First-principles data

C2 Hf3 Zr1 [R-3m, No. 166] by r2SCAN+rVV10 => bulk modulus B0 151 GPa
O23 Pb24 Se1 [Amm2, No. 38], (102)-oriented surface by r2SCAN+rVV10 => E_surf 0.30 J/m^2
LaNi5Ge3 [Cmcm], interstitial F by r2SCAN => F–host binding energy for a single guest atom 2.29 eV, volume occupied by a single inserted F atom 12.5 Å^3, change in total cell magnetisation on addition of one fluorine atom 0.00 μB
EuZn2Sb2 [P-3m1], (10-13) surface by r2SCAN+rVV10 => work function Φ 4.21 eV
yttrium orthovanadate [I41/amd, No. 141] by r2SCAN => average volume per atom 13.3 Å3/atom; vs experiment: volume 13.28 Å³/atom (diffraction)
Be35MoO36 [P3m1] by r2SCAN => net magnetization 0.06 μB/atom
Dy1 Ga5 Rh1 [P4/mmm, No. 123], (112)-oriented surface by r2SCAN (remark: on (112), O next to Dy, H to Dy and Ga) => dissociation barrier of adsorbed H2O (r2SCAN) 0.78 eV, ETS(H2O dissociation, r²SCAN) -0.095 eV
Hf6Ni7Al16 [Fm-3m] by r2SCAN => average volume per atom 14.7 Å3/atom
Er5 P4 Se1 [Immm, No. 71] by r2SCAN => bulk modulus B0 95 GPa
MgIn2N2 [R-3m] by r2SCAN+rVV10 => elongation of the equilibrium morphology 1.32, flatness of the equilibrium crystal habit 1, dominant facet family's share of the equilibrium crystal shape (ECS) area 94 %, mean specific surface energy of the Wulff polyhedron 1.14 J/m^2, formation energy ΔEf for a 5 nm crystallite -0.251 eV atom⁻¹, degree of sphericity of the equilibrium crystal habit 0.82
Cu1 Mg3 O4 [Pm-3m, No. 221] by HSE06 => net magnetization 0.00 μB/atom
cobalt metaphosphate [C2/c, No. 15] by r2SCAN+U+rVV10 => average volume per atom 11.7 Å3/atom; vs experiment: volume 11.84 Å³/atom (diffraction)
Cd4 S1 Se3 [Pmn21, No. 31], nitrogen substitutional on sulfur by the study of a defect (r2SCAN+rVV10, against HSE06's band edges) => E_form (mid-gap Fermi level, growth conditions favoring the defect) 2.83 eV
Hf2 N3 Sm1 [I4/mmm, No. 139] by r2SCAN => calculated density 11.73 g/cm^3, formation energy with respect to competing phases 157 meV atom⁻¹, total density of states (TDOS) at EF 0.21 per eV per atom
scheelite-type potassium pertechnetate [I41/a, No. 88] by r2SCAN+rVV10 => calculated density 3.43 g/cm^3, formation energy with respect to competing phases -154 meV atom⁻¹, cohesive energy 5.03 eV atom⁻¹
alpha-BaZn2As2 [Pnma] by r2SCAN => calculated density 5.99 g/cm^3, formation energy with respect to competing phases -113 meV atom⁻¹, cohesive energy 2.98 eV atom⁻¹
Li1 Pd2 Sn1 [Fm-3m, No. 225], (111)-oriented surface by r2SCAN => work function Φ 3.16 eV
NbTe4 [P4/mcc], (100) surface by r2SCAN+rVV10 => E_surf 0.27 J/m^2
samarium vanadate [I41/a, No. 88] by r2SCAN => average volume per atom 12.4 Å3/atom; vs experiment: SmVO4 (I41/amd): volume 13.89 Å³/atom (diffraction)
In1 Rh1 Sb1 [Cmce, No. 64] by r2SCAN+rVV10 => net magnetization 0.00 μB/atom
Mn2TiO4 [P4322], (001) surface by r2SCAN+U => cation-site H2O adsorption energy -1.02 eV, cation-site NH3 adsorption energy -1.04 eV, ΔΔE_ads(H2O − NH3) at a metal/metalloid ion site 0.02 eV
Al3 Mg4 [P6/mmm, No. 191] by r2SCAN => calculated density 2.13 g/cm^3, formation energy with respect to competing phases 39 meV atom⁻¹, cohesive energy 2.50 eV atom⁻¹, total density of states (TDOS) at EF 0.43 per eV per atom; vs experiment: Al3 Mg4 (phase not stated): density 2.15 g/cm³
trisodium oxybromide [Pm-3m, No. 221] by r2SCAN => modulus of rigidity 25 GPa, Young's modulus 62 GPa
chalcopyrite cadmium tin arsenide by r2SCANh => calculated band gap Eg 0.36 eV; vs experiment: band gap 0.26 eV (chalcopyrite, 0 K)